At the rev-vdW-DF2 level, LuInCl₆ (No. 15) shows a ρ of 3.805 g/cm3, a mean distance to the closest neighbouring atom of 2.564 Å, a unit-cell edge length a of 12.06 Å, a length of lattice vector b of 11.31 Å, a lattice parameter c of 6.539 Å and a conventional unit cell angle β of 100.5 deg.
According to DFT (r2SCAN), Fe₃ZnGe₂ (No. 191) has a density of states within about 0.2 eV of the Fermi energy of 0.626 states/eV per atom, a spin polarization near EF of -30.42 % and a highest spin moment of any atom of 2.254 Bohr magnetons.
According to SevenNet-0 (machine-learned potential), BaMg5Ga2 (Immm) has a lowest zone-center optical phonon frequency (negative if imaginary) of 54.18 cm^-1.
According to r²SCAN+D3(BJ), GaSe₃ (No. 63) has a formation energy from the elements of -0.09 eV/atom.
According to r²SCAN+SOC, Hf₃TiCr₂Si₄ (No. 38) (uniaxial [100] strain of -1%) has a density of states within about 0.2 eV of the Fermi energy of 0.427 states/eV per atom.
According to DFT (r2SCAN), NaBa₄Ta₃O₁₂ (No. 229) ([110], [001] shear strain component = +3%) (remark: doubtful: the result may have an error that comes from the set-up or the analysis) has a CBM effective mass of 0.84 mₑ.
At the PET-OMAD-S (machine-learned potential) level, TaZn₇ (No. 225) shows a lowest zone-center optical phonon frequency (negative if imaginary) of 24.20 cm^-1.
At the DFT-PBEsol level, SrHOF (P63mc) shows a volume per atom of 13.1 Å^3/atom.
At the DFT (r2SCAN) level, FeIn₄ (No. 229) (120° spiral spin structure) shows a net spin moment of 0.00 μB per atom.
At the DFT (r2SCAN) level, BaSbAs (No. 11) (remark: doubtful) shows a density of states within about 0.2 eV of the Fermi energy of 0.292 states/eV per atom.
At the r²SCAN+D3(BJ) level, C2HgN2 (I-42d) shows a mh* (harmonic average over directions) of 2.283 mₑ.
According to hybrid DFT (HSE06), Pb3Zn4Se7 (Cm) has a formation energy from the elements of -0.63 eV/atom.
According to DD-PBE0, NbF₅ (No. 85) has a calculated bandgap of 9.32 eV.
According to GLLB-SC, delta-GaSe has a mh* (harmonic average over directions) of 0.324 mₑ. Experimentally, GaSe (P63mc) has a hole mass of 1.17 m_e (film, 3 layers, in the basal plane, room-temperature ARPES).
According to PET-OMat-S (machine-learned potential), Na₄MgSi₂Se₆ (No. 5) (uniaxial [100] strain of -2%) has a strain-induced change in total energy of 1.615 meV/atom and a uniaxial stress (tension positive) of -1.060 GPa.
According to HSE06+BSE, Mg2SnS4 (I-42m) (+3.6% biaxial strain in the (100) plane) has an EB of the lowest-lying direct exciton of 0.633 eV, an energy of the first bright exciton of 2.906 eV and a n(589 nm) with excitonic effects of 2.345.